When Ga4Al4TeSe7 in P3m1 (+0.75% biaxial strain in the (0001) plane) is calculated with HSE06+D3(BJ), the calculated minimum direct energy gap is 1.832 eV.
When SSe9Zr5 in P3m1, #156 (-1% biaxial strain in the (0001) plane) is calculated with HSE06+D3, the calculated minimum direct energy gap is 1.636 eV, the strain energy is 1.947 meV atom⁻¹ and the mean biaxial stress (tension positive) is -1.431 GPa.
We ran HSEsol on AsSe4Tl3Zn in P1, #1 and found that its calculated minimum direct energy gap is 0.675 eV.
We ran HSE06 on Cs3TaO4 in I-42m and found that its calculated minimum direct energy gap is 4.594 eV and its m_h* (harmonic average over directions) is 2.526 m_e.
When C16H11N3 in P-1, #2 (at 1 GPa) is calculated with PBE0, the calculated minimum direct energy gap is 3.207 eV.
We ran r2SCAN on magnesium hafnium zirconium nitride (Mg2HfZrN4) in P2/m, #10 (+1% biaxial strain in the (001) plane) and found that its calculated minimum direct energy gap is 1.486 eV.
We ran HSE06 on MgSSeZn in R3m, #160 and found that its calculated minimum direct energy gap is 2.803 eV.
When GeHfMg2O6 in R3, #146 (+3.6% uniaxial strain along [0001], other dimensions held) is calculated with PBEsol, the calculated minimum direct energy gap is 3.793 eV.
We ran r2SCAN on Al4B2N4AsP in Cm (on the lattice of Ga4B2N4AsP) and found that its calculated minimum direct energy gap is 1.579 eV.
We ran r2SCAN+D3(BJ)-ATM on C12H16CdN2O8 in C2/m, #12 (at 3 GPa) and found that its calculated minimum direct energy gap is 3.657 eV.
We ran r2SCANh on zircon O4ScV (-1.2% uniaxial strain along [001]) and found that its calculated minimum direct energy gap is 3.989 eV and its median of the energy distribution of optical transitions is 7.930 eV. As measured, unstrained O4ScV (I41/amd) has an optical gap of 3.49 eV (77 K, lowest band of the luminescence excitation spectrum).
We ran HSE06+D3 on Cl4Si in I-43m, #217 and found that its calculated minimum direct energy gap is 7.677 eV, its second-order elastic constant C11 is 2.43 GPa, its second-order elastic constant C12 is 3.22 GPa and its second-order elastic constant C44 is 3.22 GPa.
We ran evGW0@r2SCAN on Cl4I2K2Sn in I4/mmm, #139 and found that its calculated minimum direct energy gap is 4.027 eV and its median of the energy distribution of optical transitions is 10.69 eV.
When barium lead telluride (BaPb2Te3) in P-3m1, #164 is calculated with HSE06, the calculated minimum direct energy gap is 1.636 eV and the m_h* (harmonic average over directions) is 0.392 m_e.
When Br2ClRb3 in P-3m1, #164 is calculated with r2SCAN, the calculated minimum direct energy gap is 4.969 eV.
When As5O14Sb3 in P-1, #2 is calculated with HSE06, the calculated minimum direct energy gap is 3.578 eV.